DFT results

trigonal NbMoCN in P3m1, +1.5% [0001] uniaxial strain, lateral dimensions fixed; GGA-PBE; density of states within about 0.2 eV of the Fermi level: 0.365 states/eV per atom; mean Fermi velocity: 3.175 10⁵ m/s
rhombohedral ordered In0.5Ga0.5S in R3m; DFT-LDA; bulk modulus: 37 GPa
hexagonal NbMoN2 in P-6m2, (0001) biaxial strain, ε = -1%; GGA-PBE; volume: 10.3 Å³/atom
hexagonal NbSnS4 in P-6m2; r²SCAN+D3(BJ); calculated band gap: 0.00 eV
Na5Cl4Br in R-3m, +1.2% biaxial strain in the (0001) plane; DFT-LDA; hole mass (harmonic mean over directions): 1.154 m_e; energy relative to the unstrained cell: 0.934 meV/atom; mean in-plane stress, positive in tension: 0.570 GPa
tetragonal MnFeAl2Sn2 in P-4m2, (001) biaxial strain, ε = -3.6%; GGA-PBEsol; volume: 15.8 Å³/atom
CdSnO2 in P4mm, at 2 GPa; PBE+D3(BJ); volume: 15.9 Å³/atom
RuB2 in Pmmn, +1.6% biaxial strain in the (001) plane; MACE-MPA-0 (machine-learned potential); energy relative to the unstrained cell: 7.128 meV/atom; mean in-plane stress, positive in tension: 7.559 GPa
trigonal ordered Mg0.5Zn0.5O in P3m1, (0001) biaxial strain, ε = +3%; GW (G0W0 from PBE); calculated band gap: 3.35 eV; vs observed: Mg0.5Zn0.5O (alloy): band gap 4.5 eV (film)
LaAlH6 in R-3m, +0.5% biaxial strain in the (0001) plane; GGA-PBEsol; lowest optical phonon at the zone centre (negative if imaginary): -217.9 cm⁻¹
trigonal ordered Mg0.5Cd0.5S in P3m1; GGA-PBEsol; volume: 23.7 Å³/atom
cubic ZnWO4 in F-43m; PET-OMAD-S (machine-learned potential); volume: 25.8 Å³/atom; vs observed: ZnWO4 (P2/c): volume 11.07 Å³/atom (293 K, diffraction)
hexagonal AgInSb2 in P-6m2; DFT-LDA (remark: doubtful); density of states within about 0.2 eV of the Fermi level: 0.520 states/eV per atom
zinc-blende CdS in F-43m, -3% biaxial strain in the (111) plane; GGA-PBE; lattice constant a: 5.869 Å; density: 4.756 g/cm³; mean distance to the nearest neighbour: 2.540 Å; shortest distance from S to its first shell of neighbours: 2.540 Å; longest distance from S to its first shell of neighbours: 2.551 Å; strain normal to the (111) plane: 2.535 %; vs observed: unstrained CdS (cubic, F-43m): density 4.83 g/cm³ (298 K); unstrained CdS (zincblende, F-43m): a = 5.82 Å (300 K)
orthorhombic Si2GeO6 in C222, (100) biaxial strain, ε = -3%; GGA-PBEsol; lattice constant a: 5.329 Å; lattice constant b: 8.811 Å; lattice constant c: 5.524 Å; density: 2.878 g/cm³; mean distance to the nearest neighbour: 1.633 Å; strain normal to the (100) plane: 3.035 %
TaNbSe2S2I4, two-dimensional crystal, uniaxial strain of +1.5% in the sheet plane, transverse to the shortest primitive vector; GGA-PBEsol; ionization energy: 5.10 eV